Computed values

- hexagonal Ni3HfGe2 (space group P6_3/mmc): DFT-r2SCAN length of lattice vector a 4.042 Å, unit-cell parameter c 11.29 Å, crystallographic density Dx 10.39 g/cc, mean nearest-neighbor separation 2.456 Å, shortest interatomic contact 2.368 Å
- triclinic GaIn7GeP7 (space group P1), intermediate defect pair: mBEEF (remark: doubtful: it includes the strain energy of another functional's geometry) pair interaction energy E_int (negative values indicate attraction) -0.034 eV
- hexagonal SnMn3Ge2 (space group P6/mmm), Al_{Sn} defect, 1 out of 6: DFT-r2SCAN length of lattice vector a 5.261 Å, unit-cell parameter c 4.017 Å, ⟨d⟩ from the doped site to its 6 NNs 2.591 Å, per-atom volume change ΔV/V0 -0.634 %
- hexagonal Pb3Zr5 (space group P6_3/mcm): LAK density of states within about 0.4 eV of the Fermi energy 0.630 states/eV per atom
- tetragonal CuPt2Mo (space group P4/mmm), (110) slab, 3.9-Å-thick slab: HISS (remark: doubtful: it includes the strain energy of another functional's geometry) γ_surf 2.40 J/m²
- TiB (space group Cmcm): DFT (LDA) density of states within about 0.2 eV of the Fermi energy 0.557 states/eV per atom, average vF 3.587 10⁵ m/s
- monoclinic Li4Cs4Se3S (space group Cm): WC (remark: doubtful: it includes the strain energy of another functional's geometry) ΔE_mix vs. Cmcm CsLiSe and Cmcm CsLiS 1.064 meV atom⁻¹
- cubic Mg2Si (space group Fm-3m), In_{Mg} defect, 1 out of 16: PBEsol+D3(BJ) (remark: doubtful: it includes the strain energy of another functional's geometry) substitution energy E_sub 0.65 eV
- tetragonal Al2CuAg3 (space group P4mm), (110) slab, 4.3-Å-thick slab: DFT-r2SCAN (remark: doubtful) density of states within about 0.2 eV of the Fermi energy 0.412 states/eV per atom
- rutile-type NiF2, Cl_{F} defect, 1 out of 16: r²SCAN+rVV10 substitution energy E_sub 2.48 eV
- monoclinic ZnHg2S3 (space group C2), Ga_{Hg} defect, 12.5% Ga-doped: DFT-r2SCAN M_tot per cell 0.977 μ_B, largest local spin magnetic moment μ_spin 0.173 μ_B
- orthorhombic AgLaBaS3 (space group Cmcm), Bi_{S} defect (5-fold site), 1 out of 18: DFT-HSE06 (remark: doubtful: it includes the strain energy of another functional's geometry) substitution energy E_sub 3.41 eV
- Ti4Ni2Al5 (space group P2/m): HSEsol calculated VBM–CBM gap 0.00 eV
- ZnV2O6 (space group Amm2), neutral O vacancy (2-fold site), 36-atom cell: DFT-HSE06 calculated widest DOS gap near the Fermi level EF 1.639 eV, calculated HOMO-LUMO energy gap ΔEHL 0.534 eV, M_tot per cell 2 μ_B, largest local spin magnetic moment μ_spin 0.940 μ_B [experimental value: undoped ZnV2O6 (C2/m): band gap 2.09 eV (powder, diffuse reflectance)]
- cubic RhLiNaKH6 (space group F-43m): RPA@r²SCAN (remark: doubtful: it includes the strain energy of another functional's geometry) ΔE_mix vs. Fm-3m Na2LiRhH6 and Fm-3m K2LiRhH6 15.43 meV atom⁻¹
- orthorhombic AuRbS2 (space group Cmcm), (100) slab, 14.2-Å-thick slab: mBEEF CBM depth below vacuum 3.81 eV
- β-USi2, (11-20) slab, 8.0-Å-thick slab: PBEsol+SOC work function φ 3.89 eV [experimental value: USi2 (phase not stated): work function 3 eV (thermionic emission)]
- Cu7P (space group Fm-3m), neutral H interstitial, 32-atom cell: HSEsol density of states within about 0.4 eV of the Fermi energy 0.212 states/eV per atom
- monoclinic GaIn2ScO6 (space group Cm), neutral Va_{In} defect (site 2 of 2), cell size N_atoms = 30: DFT-r2SCAN M_tot per cell 3 μ_B, largest local spin magnetic moment μ_spin 0.724 μ_B
- tetragonal AuCuCs2I6 (space group I4/mmm), (100) slab, 16.1-Å-thick slab: DFT-PBEsol CBM depth below vacuum 4.95 eV
- α-VSr2O4, Pt_{V} defect, 1 out of 5: DFT-PBEsol substitution energy E_sub 6.29 eV
- BeZn3Te4 (space group P-43m): SCAN+rVV10 volume 26.3 A^3/atom
- monoclinic Nb4Ti (space group C2/m): PET-MAD-S 1.6 (machine-learned potential) volume 18.0 A^3/atom
- trigonal Au2TlKTe2 (space group P-3m1), neutral K_{i} defect, relative to the pure elements, supercell of 24 atoms: DFT-PBEsol formation energy E_f 0.23 eV